First-principles data

Crystal; Symmetry; Theory; Remark; Volume per atom [Å^3/atom]; expt.
CsAuIBr2; Fmmm, orthorhombic; SevenNet-l3i5 (machine-learned potential); doubtful; 39.0; -
MgCd5O6; Cm; PBE+D3; -; 16.1; -
Al6SbP2As3; Cm, monoclinic; MACE-MPA-0 (machine-learned potential); -; 23.3; -
HfTiSi2; Pmc2_1, orthorhombic; PET-OMat-S (machine-learned potential); -; 16.1; -
rock-salt ScN; -; r2SCAN meta-GGA; -; 11.4; volume 10.94 Å³/atom (diffraction)
BaNbS3; P63/mmc; r2SCAN meta-GGA; -; 23.7; -
antifluorite Mg2Ge; Fm-3m; DFT (PBEsol); -; 21.5; -
Ba2CaMoO6; Fm-3m; r2SCAN meta-GGA; -; 14.8; volume 14.71 Å³/atom (diffraction)
MoSTe; Cm, monoclinic; MACE-MPA-0+D3(BJ) (machine-learned potential); -; 21.6; -
MgZn2S3; P3m1, trigonal; DFT (PBEsol); -; 20.3; -
LiScTe2; R3m, rhombohedral; PET-OMat-S+D3(BJ) (machine-learned potential); -; 31.9; -
Cu3Ni; Pm-3m, cubic; CHGNet 0.3.0 (machine-learned potential); -; 11.5; -
MnP-type PtSi; -; DFT (PBEsol); -; 14.9; volume 14.79 Å³/atom (diffraction)
HfRhSi; P-62m, hexagonal; DFT (PBE); -; 15.8; -
FeSi-type CrSi; -; r2SCAN meta-GGA; -; 11.8; volume 12.33 Å³/atom (diffraction)
InGaBi2; P-4m2; PET-OMat-S (machine-learned potential); -; 29.1; -
Ta2Nb2SSe7; Cm, monoclinic; PBE+D3(BJ); -; 21.1; -
Cd4SeS3; P-43m; DFT (PBE); -; 27.0; -
AgZn2; P6_3/mmc, hexagonal; PET-OMAD-S (machine-learned potential); -; 14.7; -
Al3PAs2; Cm, monoclinic; r2SCAN meta-GGA; -; 22.0; -
Sn3Si; P-4m2, tetragonal; DFT (PBEsol); -; 30.7; -
ScInN2; R-3m, rhombohedral; DFT (PBEsol); -; 11.9; -
CoFe; R-3m, rhombohedral; DFT (PBEsol); -; 10.9; CoFe (Pm-3m): volume 11.66 Å³/atom (diffraction)
Ta4NbC5; C2/m, monoclinic; PET-OMAD-S (machine-learned potential); -; 11.0; -
Sn4SeS3; Pm-3m; PET-MAD-S 1.6 (machine-learned potential); -; 25.4; -
InGa2AsP2; Cc, monoclinic; GFN1-xTB (tight binding); -; 23.6; -
Ni3PtGeSi3; Pm, monoclinic; SevenNet-0 (machine-learned potential); -; 13.4; -
HgZnSe2; R3m; DFT-LDA; -; 24.6; -
Y3ScIn2N6; Pmmm, orthorhombic; DFT (PBEsol); -; 13.3; -
Pb3SSeTe; P3m1; DFT-LDA; -; 28.0; -
GaS; R3m, rhombohedral; PBE+D3(BJ); -; 21.7; GaS (P63/mmc): volume 21.57 Å³/atom (diffraction)
BaNCSCl; P2_1/m, monoclinic; DFT (PBEsol); -; 22.7; volume 23.32 Å³/atom (diffraction)